{"compound": "cubic Na3InF6", "space_group": "Fm-3m", "method": "LDA", "theoretical VBM–CBM gap [eV]": 4.66}
{"compound": "cubic SiC7", "space_group": "P-43m", "system": "biaxially strained by +2.4% in the (001) plane, cell otherwise fixed", "method": "PET-OMat-S (machine-learned potential)", "remark": "without LO-TO splitting", "maximum zone-center phonon frequency (no LO-TO splitting) [1/cm]": 1151}
{"compound": "double perovskite Sr2MgWO6", "space_group": "I4/m", "system": "(001)-plane biaxial strain: -1%", "method": "PBE", "remark": "without LO-TO splitting", "maximum zone-center phonon frequency (no LO-TO splitting) [1/cm]": 819, "measured": "unstrained Sr2MgWO6 (I4/m): highest zone-centre phonon = 857 cm⁻¹ (powder, Raman)"}
{"compound": "orthorhombic MnCo3Pt2Pd2", "space_group": "Pmmm", "method": "LDA", "net spin moment [μ_B/atom]": 0.90}
{"compound": "rhombohedral In3GaO6", "space_group": "R3", "method": "PBE", "volume per atom [Å3/atom]": 12.4}
{"compound": "Lu4S5O", "space_group": "Cm", "method": "MACE-MPA-0+D3(BJ) (machine-learned potential)", "lowest Γ-point phonon frequency excluding acoustic modes (imaginary reported as negative) [1/cm]": 58.04}
{"compound": "hexagonal WMoTe4", "space_group": "P-6m2", "system": "at 3 gigapascals", "method": "r2SCAN+rVV10", "volume per atom [Å3/atom]": 24.2}
{"compound": "tetragonal PtPb4", "space_group": "P4/nbm", "method": "EAM (force field)", "remark": "doubtful: it relaxed to a cell whose proportions differ from the given one's by over 8%", "volume per atom [Å3/atom]": 29.1, "measured": "volume = 26.55 Å³/atom (diffraction)"}
{"compound": "InAlAsSb", "space_group": "R3m", "system": "on the lattice of GaAlAsSb", "method": "LDA", "theoretical VBM–CBM gap [eV]": 0.50}
{"compound": "Cd2SeTe", "space_group": "R3m", "system": "-1.5% biaxial strain in the (0001) plane", "method": "PBE", "a-axis lattice constant [Å]": 4.468, "lattice constant c [Å]": 44.92, "calculated density [g cm⁻³]": 5.534, "mean nearest-neighbour distance [Å]": 2.734, "shortest bond length from Cd to its first coordination sphere [Å]": 2.676, "first-shell Cd bond distance (max.) [Å]": 2.857}
{"compound": "trigonal LiYSeTe", "space_group": "P3m1", "method": "PBEsol", "volume per atom [Å3/atom]": 25.1}
{"compound": "trigonal Mo2SSe2Te", "space_group": "P3m1", "system": "P3m1 chemical order, 27% hetero-pairs", "method": "r2SCAN+rVV10", "remark": "doubtful: it includes the strain energy of another functional's geometry", "E_rel (reference: P3m1 ordering, 8% unlike pairs) [meV per atom]": 2.024}
{"compound": "rhombohedral Cd2Ge2N3Br3", "space_group": "R3", "system": "in the unit cell of Cd2Ge2N3Cl3", "method": "rVV10", "theoretical VBM–CBM gap [eV]": 0.00}
{"compound": "monoclinic AlTaO4", "space_group": "P2_1", "method": "HSE06@PBE", "theoretical lowest direct band-gap energy E_dir [eV]": 4.949}
{"compound": "trigonal GeSi4C", "space_group": "P3m1", "system": "(0001)-plane biaxial strain: -1%", "method": "LDA", "DOS near EF (about ±0.2 eV) [states/eV per atom]": 0.145}
{"compound": "monoclinic GeBiSbTe4", "space_group": "C2/m", "system": "(001)-plane biaxial strain: -1.6%", "method": "PBEsol", "volume per atom [Å3/atom]": 29.3}
{"compound": "Ti2MoPt", "space_group": "Fm-3m", "method": "PET-OMAD-S (machine-learned potential)", "volume per atom [Å3/atom]": 15.0}
{"compound": "berlinite AlPO4", "space_group": "P3_221", "system": "strained +2.25% in shear between [0001] and [11-20]", "method": "PBE", "mean nearest-neighbour distance [Å]": 1.573, "shortest bond length from P to its first coordination sphere [Å]": 1.536, "first-shell P bond distance (max.) [Å]": 1.542}
{"compound": "A15 Mo3Ga", "space_group": "Pm-3n", "system": "+1% biaxial strain in the (001) plane", "method": "PBE", "DOS near EF (about ±0.2 eV) [states/eV per atom]": 0.483, "energy difference ΔE with respect to the unstrained lattice [meV per atom]": 4.109, "mean biaxial stress (tension positive) [GPa]": 4.565}
{"compound": "hexagonal Pt4GeV", "space_group": "P-6m2", "system": "(0001)-plane biaxial strain: +2.4%", "method": "MACE-MPA-0 (machine-learned potential)", "volume per atom [Å3/atom]": 15.8}
{"compound": "tetragonal Pb2SeTe", "space_group": "P4mm", "system": "under uniaxial strain of -1% in the [001] direction", "method": "MACE-MPA-0 (machine-learned potential)", "energy difference ΔE with respect to the unstrained lattice [meV per atom]": 0.634, "axial stress under uniaxial loading (tensile positive) [GPa]": -0.620}
{"compound": "tetragonal ScIrSi3", "space_group": "I4mm", "method": "MACE-MPA-0 (machine-learned potential)", "C44 [GPa]": 45.87, "ν_VRH": 0.368, "longitudinal wave velocity of the polycrystalline aggregate [km/s]": 5.348, "polycrystalline transverse sound velocity [km/s]": 2.443, "θD^el [K]": 323.7}
{"compound": "monoclinic LiCrS2", "space_group": "C2/m", "system": "(001)-plane biaxial strain: -0.8%", "method": "HSE06", "theoretical VBM–CBM gap [eV]": 2.07}
{"compound": "rhombohedral LiOsO3", "space_group": "R-3c", "system": "(0001)-plane biaxial strain: +0.75%", "method": "PBE", "a-axis lattice constant [Å]": 5.186, "lattice constant c [Å]": 13.10, "calculated density [g cm⁻³]": 8.005, "mean nearest-neighbour distance [Å]": 1.942, "shortest bond length from O to its first coordination sphere [Å]": 1.936, "first-shell O bond distance (max.) [Å]": 1.966, "measured": "unstrained LiOsO3 (centrosymmetric R-3c): a = 5.07, c = 13.224 Å (300 K, neutron diffraction)"}